Calculations on W₃Fe₅ in P4/mmm with MACE-MPA-0 (machine-learned potential) yield a shear modulus (Hill average) of 63.91 GPa, a Young's modulus (Hill average) of 173.4 GPa, an elastic constant C11 of 243.4 GPa, an elastic constant C12 of 200.9 GPa, an elastic constant C13 of 176.1 GPa and an elastic constant C33 of 226.7 GPa.
With r²SCAN+D3(BJ), we obtain for Be₂Ge₂PBi₃ in C2 a volume of 25 Å³ per atom.
Calculations on LaAlTa2O8 in Cmmm with r²SCAN+rVV10 yield an energy of formation of -3.2 eV per atom.
Calculations on MgZn₄Se₂Te₃ in R3m (+2% strain along the [11̄00] axis, no transverse cell relaxation) with SevenNet-l3i5 (machine-learned potential) yield a lowest optical phonon at the zone centre (negative if imaginary) of 29.70 cm⁻¹.
Calculations on YWO₄ in Cmmm ((001) biaxial strain, ε_∥ = -3%, ε_⊥ = 0) with HSE06 yield a calculated band gap of 0.0 eV.
With LDA, we obtain for InB2N2P in P3m1 a volume of 12 Å³ per atom.
With rVV10, we obtain for MnCoNi4 in Pmm2 a density of states within about 0.2 eV of the Fermi level of 1.434 states/eV per atom, a spin polarisation near the Fermi level of -34.36 % and a largest spin moment on one atom of 2.945 μB.
Calculations on stannous iodide (SnI₂) in P3m1 (+3.38% [0001]/[11̄00] shear strain) with HSE06 yield a calculated smallest direct gap of 2.322 eV. In experiments on SnI2 (layered 2H-PbI2 type (1T) monolayer, P-3m1), the band gap is 2.9 eV (monolayer, film, scanning tunnelling spectroscopy).
With GW (G₀W₀@r²SCAN), we obtain for Na₃BrI₂ in I4/mmm a calculated band gap of 6.1 eV.
With PBEsol, we obtain for MoIrGeSi in Cmmm a bulk modulus of 237 GPa.
With PBEsol, we obtain for RbMg4P2As in P4/mmm a static permittivity of 16.
Calculations on CdHe₂TiF₆ in Fm3̄m with LDA yield an energy of formation of -2.5 eV per atom.
With MACE-MPA-0 (machine-learned potential), we obtain for K₂AgIrH₆ in P3̄m1 an energy of formation of -0.3 eV per atom.
With PBEsol, we obtain for LiAgCl₂ in I4̄2d a mean electron mass of 0.42 electron masses.
Calculations on BaCa₂P₂ in P3̄m1 (under uniaxial strain of -1.5% in the [112̄0] direction) with r2SCAN yield a static permittivity of 14.
With PBEsol, we obtain for NaLiSe in P4/nmm an elastic constant C33 of 55.56 GPa, an elastic constant C44 of 20.44 GPa, a Poisson's ratio (Hill average) of 0.233, a longitudinal speed of sound in a polycrystal of 4.398 km/s, a transverse speed of sound in a polycrystal of 2.594 km/s and an elastic Debye temperature of 316.8 K.
Calculations on L12 Ni₃Pd with rVV10 yield an elastic Debye temperature of 418.0 K.
With r2SCAN, we obtain for Ba2SrO3 in Immm (+1.5% uniaxial strain along [010]) a volume of 20 Å³ per atom.
With PBEsol, we obtain for ScRh₃B₂ in P6/mmm (at the lattice parameters of YRh₃B₂) a density of states within about 0.2 eV of the Fermi level of 0.408 states/eV per atom, a Drude plasma energy (mean over directions) of 4.691 eV, a Drude plasma energy (in the basal plane) of 2.706 eV, a Drude plasma energy (along c) of 7.166 eV, a resistivity times mean free path, ρλ (mean over directions) of 12.75 10⁻¹⁶ Ω m² and a resistivity times mean free path, ρλ (in the basal plane) of 30.88 10⁻¹⁶ Ω m².
Calculations on Ta₂V₂CN in P3̄m1 with r2SCAN yield a density of 11.11 g/cm³, a mean distance to the nearest neighbour of 2.094 Å, a lattice constant a of 3.015 Å, a lattice constant c of 9.300 Å and a mean distance from the V site to its 3 nearest neighbours of 2.029 Å.
Calculations on Li4Si2SeS5 in P1 with r2SCAN yield a highest zone-centre vibration of the computed cell of 592.5 cm⁻¹ and an energy of mixing from Li2SiSe3 and Li2SiS3 in the Cc structure of -3.668 meV/atom.
Calculations on Sr₃In₄O₉ in R3 with TASK yield a mean electron mass of 0.35 electron masses.
Calculations on TaGeAs in P3₂12 with PBEsol yield a density of states within about 0.4 eV of the Fermi level of 0.432 states/eV per atom, a shear modulus (Hill average) of 82.75 GPa, a Young's modulus (Hill average) of 211.5 GPa, a highest zone-centre vibration of the computed cell of 237.1 cm⁻¹, an energy of mixing from TaGe2 and TaAs2 in the P6222 structure of 6.392 meV/atom and a Poisson's ratio (Hill average) of 0.278.
With r2SCAN, we obtain for Zn₃Al in I4/mmm a lowest optical phonon at the zone centre (negative if imaginary) of 115.9 cm⁻¹, a resistivity from phonons at 300 K (in the basal plane) of 4.398 μΩ cm, a resistivity from phonons at 300 K (along c) of 4.867 μΩ cm, an electron-phonon coupling constant λ of 0.511 and an electrons' mean free path at 300 K of 13.79 nm.